First-principles data

When WCo6 (I4/mmm) is calculated with GGA-PBEsol, the density ρ is 11.44 g/cm^3, the average nearest-neighbor distance ⟨dNN⟩ is 2.435 Å, the unit-cell edge length a is 2.560 Å, the lattice constant c is 23.79 Å and the Co-site bond length averaged over the 8 nearest neighbours is 2.448 Å.
As measured, Te (P3221) has a density of 6.25 g/cm³ (hexagonal chains, 298 K) and a = 4.457, c = 5.927 Å (hexagonal). When trigonal Te (P3221, #154) is calculated with PBE+D3(BJ), the density ρ is 6.673 g/cm^3, the average nearest-neighbor distance ⟨dNN⟩ is 2.908 Å, the unit-cell edge length a is 4.298 Å, the lattice constant c is 5.955 Å and the d_min(Te–any atom) is 2.908 Å.
When Ag2GaBC2 (P-6m2) is calculated with GGA-PBEsol, the density ρ is 7.222 g/cm^3, the average nearest-neighbor distance ⟨dNN⟩ is 2.099 Å, the unit-cell edge length a is 3.097 Å, the lattice constant c is 8.865 Å and the Ag-site bond length averaged over the 12 nearest neighbours is 2.850 Å.
In the lab, unstrained Yb2Ti2O7 (Fd-3m) shows a density of 7310 kg/m³. We ran GGA-PBEsol on pyrochlore Yb2Ti2O7 (under biaxial strain of +3% in the (001) plane) and found that its density ρ is 7.192 g/cm^3, its average nearest-neighbor distance ⟨dNN⟩ is 2.024 Å, its shortest Ti–X distance (X in the first shell) is 1.960 Å, its longest Ti–X distance (X = first-shell neighbor) is 1.979 Å and its ε⊥ (normal to the (001) plane) is -1.945 %.
As measured, Cu (Fm-3m) has a density of 8.9 g/cm³ (fcc, 298 K). We ran GGA-PBE on fcc Cu (remark: doubtful) and found that its density ρ is 8.791 g/cm^3.
We ran GGA-PBE on TiWCo4 (F-43m, #216) and found that its density ρ is 10.71 g/cm^3, its average nearest-neighbor distance ⟨dNN⟩ is 2.471 Å, its unit-cell edge length a is 6.619 Å and its W-site bond length averaged over the 16 nearest neighbours is 2.775 Å.
Experiment gives FeS (troilite, P-62c) a density of 4.7 g/cm³. We ran rev-vdW-DF2 on FeS (P-62c, #190) and found that its density ρ is 5.758 g/cm^3, its average nearest-neighbor distance ⟨dNN⟩ is 2.222 Å, its unit-cell edge length a is 5.787 Å, its lattice constant c is 10.49 Å and its d_min(Fe–any atom) is 2.196 Å.
We ran GGA-PBEsol on Ag3Bi3AuSb (Pmm2, #25) and found that its density ρ is 10.83 g/cm^3, its average nearest-neighbor distance ⟨dNN⟩ is 2.953 Å, its unit-cell edge length a is 4.401 Å, its unit cell dimension b is 10.03 Å, its lattice constant c is 4.410 Å and its mean first-shell distance at the Bi site is 3.352 Å.
When Cs2LiInI6 (P4/mmm) is calculated with GGA-PBEsol, the density ρ is 4.656 g/cm^3, the average nearest-neighbor distance ⟨dNN⟩ is 3.097 Å, the unit-cell edge length a is 5.893 Å, the lattice constant c is 11.80 Å and the In-site bond length averaged over the 6 nearest neighbours is 2.900 Å.
When MnAl (P4/mmm) is measured, a = 2.77, c = 3.54 Å (τ, tetragonally distorted CsCl type). When MnAl (τ (L1_0), P4/mmm) is measured, the density is 5.2 g/cm³. We ran GGA-PBE on tau-MnAl (P4/mmm, #123) and found that its density ρ is 5.130 g/cm^3, its average nearest-neighbor distance ⟨dNN⟩ is 2.621 Å, its unit-cell edge length a is 2.742 Å, its lattice constant c is 3.526 Å and its Al-site bond length averaged over the 12 nearest neighbours is 2.661 Å.
In the lab, BiAlO3 (R3c) shows a density of 8.201 g/cm³ (perovskite, from unit-cell volume) and a = 5.375, c = 13.393 Å (trigonal). When rhombohedral BiAlO3 (R3c) is calculated with GGA-PBE, the density ρ is 8.237 g/cm^3, the average nearest-neighbor distance ⟨dNN⟩ is 1.982 Å, the unit-cell edge length a is 5.424 Å, the lattice constant c is 13.48 Å and the Bi-site bond length averaged over the 6 nearest neighbours is 2.426 Å.
We ran PBE+D3(BJ) on V3ZrSe6Te2 (Pm, #6) and found that its density ρ is 6.297 g/cm^3, its average nearest-neighbor distance ⟨dNN⟩ is 2.537 Å, its unit-cell edge length a is 6.198 Å, its unit cell dimension b is 3.447 Å, its lattice constant c is 12.01 Å and its conventional unit cell angle β is 90.51 degrees.
When AgCo (R-3m, #166) is calculated with GGA-PBEsol, the density ρ is 10.10 g/cm^3, the average nearest-neighbor distance ⟨dNN⟩ is 2.673 Å, the unit-cell edge length a is 2.673 Å and the Co-site bond length averaged over the 12 nearest neighbours is 2.687 Å.
When SnPb2CGe2 (I-4m2, #119) is calculated with GGA-PBEsol, the density ρ is 7.365 g/cm^3, the average nearest-neighbor distance ⟨dNN⟩ is 2.507 Å, the unit-cell edge length a is 4.154 Å, the lattice constant c is 18.04 Å and the Pb-site bond length averaged over the 2 nearest neighbours is 2.402 Å.
When Sc4AlN5 (R-3m, #166) is calculated with GGA-PBE, the density ρ is 4.209 g/cm^3, the average nearest-neighbor distance ⟨dNN⟩ is 2.209 Å, the unit-cell edge length a is 3.142 Å, the lattice constant c is 38.32 Å and the Al-site bond length averaged over the 6 nearest neighbours is 2.138 Å.
We ran GGA-PBEsol on MgSn2O3 (P21/m, #11) and found that its density ρ is 4.853 g/cm^3, its average nearest-neighbor distance ⟨dNN⟩ is 2.086 Å, its unit-cell edge length a is 5.974 Å, its unit cell dimension b is 3.944 Å, its lattice constant c is 9.049 Å and its conventional unit cell angle β is 96.20 degrees.
Measurements on SiSe2 (phase not stated) find a density of 3.665 g/cm³. We ran GGA-PBEsol on SiSe2 (P6222, #180) and found that its density ρ is 3.280 g/cm^3, its average nearest-neighbor distance ⟨dNN⟩ is 2.305 Å, its unit-cell edge length a is 6.687 Å, its lattice constant c is 7.295 Å and its Se-site bond length averaged over the 2 nearest neighbours is 2.305 Å.
When PbSn (P63/mmc, #194) is calculated with GGA-PBE, the density ρ is 8.150 g/cm^3, the average nearest-neighbor distance ⟨dNN⟩ is 3.215 Å, the unit-cell edge length a is 4.608 Å, the lattice constant c is 7.222 Å and the Pb-site bond length averaged over the 8 nearest neighbours is 3.314 Å.
As measured, CuCl2 (tolbachite, C2/m) has a density of 3.4 g/cm³. We ran PBE+D3(BJ) on CuCl2 (P-3m1, #164) and found that its density ρ is 3.803 g/cm^3, its average nearest-neighbor distance ⟨dNN⟩ is 2.421 Å, its unit-cell edge length a is 3.494 Å, its lattice constant c is 5.553 Å and its d_min(Cu–any atom) is 2.421 Å.
In experiments on BeCo2Ge (Fm-3m), a = 5.46 Å (MnCu2Al type (L2_1)). When BeCo2Ge (Fm-3m, #225) is calculated with GGA-PBEsol, the density ρ is 8.273 g/cm^3, the average nearest-neighbor distance ⟨dNN⟩ is 2.352 Å, the unit-cell edge length a is 5.431 Å and the Be-site bond length averaged over the 8 nearest neighbours is 2.352 Å.
When VNb2N3 (Immm, #71) is calculated with GGA-PBE, the density ρ is 7.550 g/cm^3, the average nearest-neighbor distance ⟨dNN⟩ is 2.138 Å, the unit-cell edge length a is 3.063 Å, the unit cell dimension b is 4.353 Å, the lattice constant c is 9.199 Å and the V-site bond length averaged over the 6 nearest neighbours is 2.124 Å.
When CoPt (P4/mmm) is measured, a = 2.691, c = 3.684 Å (diffraction). When CoPt (phase not stated) is measured, the density is 15.74 g/cm³ (annealed, partially ordered). We ran GGA-PBEsol on L10 CoPt (P4/mmm, #123) and found that its density ρ is 16.34 g/cm^3, its average nearest-neighbor distance ⟨dNN⟩ is 2.623 Å, its unit-cell edge length a is 2.654 Å, its lattice constant c is 3.664 Å and its Co-site bond length averaged over the 12 nearest neighbours is 2.633 Å.
We ran GGA-PBE on CuCdZn2O4 (Pm, #6) and found that its density ρ is 5.806 g/cm^3, its average nearest-neighbor distance ⟨dNN⟩ is 2.016 Å, its unit-cell edge length a is 5.477 Å, its unit cell dimension b is 3.398 Å, its lattice constant c is 5.710 Å and its conventional unit cell angle β is 93.89 degrees.
We ran GGA-PBEsol on Cs2CaF4 (I4/mmm, #139) and found that its density ρ is 4.311 g/cm^3, its average nearest-neighbor distance ⟨dNN⟩ is 2.434 Å, its unit-cell edge length a is 4.473 Å, its lattice constant c is 14.71 Å and its Ca-site bond length averaged over the 6 nearest neighbours is 2.240 Å.